Sc4TiO8 (C2/m) by rev-vdW-DF2 => V/N 12.2 Å3/atom
MgPd2Ga (P4/mmm) by DFT-r2SCAN => V/N 14.9 Å3/atom
Mg2CuN2 (C2/m) by DFT-HSE06 => V/N 12.7 Å3/atom
Mg2SnSe4 (I-42m) by DFT-PBEsol => V/N 28.2 Å3/atom
Pb3Cd2SeTe4 (R-3m) by PBEsol0 => V/N 29.6 Å3/atom
MoSi2-type Ti2Pd (I4/mmm) by DFT-r2SCAN => V/N 15.9 Å3/atom; vs expt.: volume 16.00 Å³/atom (diffraction)
Ca4AsSeSCl (I-4m2), +1% uniaxial strain along [100] by DFT (LDA) => V/N 23.9 Å3/atom
Ta2WMo (P4/mmm) by MACE-MPA-0 (machine-learned potential) => V/N 17.0 Å3/atom
Ga4PAs2Sb (Pmm2) by DFT-r2SCAN => V/N 23.5 Å3/atom
LaTiPd2 (P4/mmm) by DFT-r2SCAN => V/N 19.5 Å3/atom
W3Ta (P4/mmm) by PET-OMAD-S (machine-learned potential) => V/N 16.1 Å3/atom
aluminum (Fm-3m) by r2SCAN+SOC => V/N 15.9 Å3/atom; vs expt.: volume 16.41 Å³/atom (diffraction)
Fe7Al2 (P-3m1) by DFT-r2SCAN => V/N 12.0 Å3/atom
SnPtO4 (P2/m) by DFT (LDA) => V/N 11.0 Å3/atom
zinc-blende indium phosphide by DFT-r2SCAN => V/N 25.7 Å3/atom; vs expt.: volume 25.27 Å³/atom (diffraction)
NaAlBiH (P63mc) by PET-OMat-S (machine-learned potential) => V/N 24.4 Å3/atom